Simulation summary

In the lab, CoP (Pnma) shows a = 5.08, b = 3.28, c = 5.59 Å (powder X-ray diffraction, on the paper's own axes).
Q: What does revPBE give for orthorhombic CoP (Pnma)?
A: The lattice constant a is 5.090 Å, the length of lattice vector b is 3.282 Å and the unit-cell edge length c is 5.570 Å.

When NH6AsO4 (I-42d) is measured, a = 7.694, c = 7.718 Å (tetragonal, paraelectric).
Q: What does AM05 give for tetragonal NH6AsO4 (I-42d)?
A: The lattice constant a is 7.421 Å and the unit-cell edge length c is 8.653 Å.

In the lab, ZnGeAs2 (I-42d) shows a = 5.672, c = 11.153 Å (chalcopyrite, 298 K).
Task: estimate the optB86b-vdW result for chalcopyrite ZnGeAs2.
Answer: lattice constant a 5.700 Å and unit-cell edge length c 11.265 Å

When La5Ge3 (P63/mcm) is measured, a = 8.96, c = 6.8 Å (hexagonal).
Q: What does HSEsol give for hexagonal La5Ge3 (P63/mcm)?
A: The lattice constant a is 8.946 Å and the unit-cell edge length c is 6.870 Å.

When Na2SiO3 (Cmc21) is measured, a = 10.43, b = 6.02, c = 4.81 Å (diffraction, on the paper's own axes).
Q: What does r2SCAN meta-GGA give for orthorhombic Na2SiO3 (Cmc21)?
A: The lattice constant a is 10.527 Å, the length of lattice vector b is 6.075 Å and the unit-cell edge length c is 4.800 Å.

In the lab, RbCoF3 (Pm-3m) shows a = 4.141 Å.
Q: What does DFT (PBE) give for cubic perovskite RbCoF3?
A: The lattice constant a is 4.175 Å.

Measurements on BN (F-43m) find a = 3.615 Å (zincblende, 298 K).
Q: What does HSEsol give for BN (F-43m)?
A: The lattice constant a is 3.584 Å.

In experiments on Ta5Ge3 (I4/mcm), a = 6.6, c = 12.01 Å (α, tetragonal).
Q: What does AM05 give for tetragonal Ta5Ge3 (I4/mcm)?
A: The lattice constant a is 6.589 Å and the unit-cell edge length c is 11.947 Å.

In the lab, Ca3Cr2Si3O12 (Ia-3d) shows a = 11.999 Å (garnet, 299 K, X-ray diffraction).
Task: estimate the AM05 result for uvarovite garnet Ca3Cr2Si3O12.
Answer: lattice constant a 11.995 Å

As measured, SmCrO3 (Pnma) has a = 5.482, b = 7.632, c = 5.363 Å (orthorhombic perovskite, Pnma setting, powder XRD, on the paper's own axes).
Q: What does r²SCAN+D4 give for perovskite SmCrO3?
A: The lattice constant a is 5.511 Å, the length of lattice vector b is 7.621 Å and the unit-cell edge length c is 5.333 Å.

As measured, KIn(TeO3)2 (Pnma) has a = 13.304, b = 5.834, c = 8.251 Å (298 K, diffraction, on the paper's own axes).
Q: What does B3LYP give for orthorhombic KIn(TeO3)2 (Pnma)?
A: The lattice constant a is 13.737 Å, the length of lattice vector b is 5.887 Å and the unit-cell edge length c is 8.723 Å.

When Co2Al5 (P63/mmc) is measured, a = 7.656, c = 7.593 Å (D8_11).
Q: What does DFT (PBEsol) give for hexagonal Co2Al5 (P63/mmc)?
A: The lattice constant a is 7.609 Å and the unit-cell edge length c is 7.521 Å.

Experimentally, YSi2 (P6/mmm) has a = 3.85, c = 4.14 Å (diffraction).
Q: What does PBE0 give for hexagonal YSi2 (P6/mmm)?
A: The lattice constant a is 4.037 Å and the unit-cell edge length c is 3.994 Å.

In the lab, Cs2CuNbSe4 (Fddd) shows a = 5.804, b = 14.486, c = 25.418 Å (293 K, X-ray diffraction, on the paper's own axes).
Task: estimate the r²SCAN-L result for orthorhombic Cs2CuNbSe4 (Fddd).
Answer: lattice constant a 5.811 Å, length of lattice vector b 14.790 Å and unit-cell edge length c 25.856 Å

In experiments on ThO2 (Fm-3m), a = 5.597 Å (cubic).
Q: What does r²SCANh give for thorianite (ThO2)?
A: The lattice constant a is 5.593 Å.

When TlSbS2 (P-1) is measured, a = 6.123, b = 6.293, c = 11.838 Å (on the paper's own axes).
Q: What does r²SCAN-L give for weissbergite (TlSbS2) (P-1)?
A: The lattice constant a is 6.263 Å, the length of lattice vector b is 6.485 Å, the unit-cell edge length c is 11.938 Å, the interaxial angle alpha is 101.04 °, the β is 98.08 ° and the unit cell angle ∠(a, b) is 104.05 °.

When LaAu2Ge2 (I4/mmm) is measured, a = 4.422, c = 10.45 Å (ThCr2Si2-type tetragonal, 300 K, powder XRD).
Task: estimate the MS2 result for LaAu2Ge2 (I4/mmm).
Answer: lattice constant a 4.419 Å and unit-cell edge length c 10.413 Å

As measured, LiGaS2 (Pna21) has a = 6.513, b = 7.863, c = 6.218 Å (diffraction, on the paper's own axes).
Task: estimate the r²SCAN0 result for orthorhombic LiGaS2.
Answer: lattice constant a 6.526 Å, length of lattice vector b 7.864 Å and unit-cell edge length c 6.215 Å

As measured, IrSn2 (Fm-3m) has a = 6.34 Å (fluorite, 298 K).
Task: estimate the HSE06 hybrid DFT result for cubic IrSn2 (Fm-3m).
Answer: lattice constant a 6.343 Å

As measured, HgGa2Se4 (I-4) has a = 5.703 Å (tetragonal).
Q: What does LAK give for defect chalcopyrite HgGa2Se4?
A: The lattice constant a is 5.907 Å and the unit-cell edge length c is 11.026 Å.

In the lab, CoSi2 (Fm-3m) shows a = 5.35 Å (C1).
Task: estimate the BEEF-vdW result for CaF2-type CoSi2.
Answer: lattice constant a 5.361 Å

Task: estimate the HSE06 hybrid DFT result for monoclinic CsBa2SnS4Cl (P21/c).
Answer: lattice constant a 10.034 Å, length of lattice vector b 8.927 Å, unit-cell edge length c 12.705 Å and β 90.99 °

When Sc2O3 (Ia-3) is measured, a = 9.86 Å.
Q: What does r2SCAN meta-GGA give for cubic Sc2O3 (Ia-3)?
A: The lattice constant a is 9.836 Å.

In experiments on Rb2O (Fm-3m), a = 6.74 Å (fluorite, X-ray diffraction).
Q: What does HSEsol give for antifluorite Rb2O?
A: The lattice constant a is 6.648 Å.